Calculated properties

| crystal | symmetry | system | method | result | measured |
|---|---|---|---|---|---|
| rhombohedral CdSc2O4 | R3m, no. 160 | with the lattice vectors of Sc2ZnO4 | r2SCAN-L | calculated minimum direct band gap 2.675 eV | - |
| hexagonal CoCrGe | P6_3/mmc, no. 194 | - | HSE | cell volume per atom 13.1 Å³ per atom | volume = 12.43 Å³/atom (300 K, diffraction) |
| hexagonal Sn2RhIrMg4 | P-6m2, no. 187 | - | PET-OMAD-S (machine-learned potential) | incompressibility 93 GPa | - |
| tetragonal Ga2Ba3O6 | I4/mmm, no. 139 | with the lattice vectors of Sr3Ga2O6 | r2SCANh | calculated electronic band gap 2.76 eV | - |